Li2P2S6 (C2/m): theory against experiment

### Volume
| source | value | notes |
|---|---|---|
| r²SCAN+rVV10 | 20.42 Å³/atom | calculated |
| PET-OMat-S (machine-learned potential) | 21.82 Å³/atom | calculated |
| MACE-MPA-0 (machine-learned potential) | 22.14 Å³/atom | calculated |
| PBE | 21.97 Å³/atom | calculated |
| r²SCAN+D4 | 20.54 Å³/atom | calculated |
| SevenNet-l3i5+D3(BJ) (machine-learned potential) | 19.52 Å³/atom | calculated |
| r2SCAN | 21.25 Å³/atom | calculated |
| experiment | 20.67 Å³/atom | diffraction |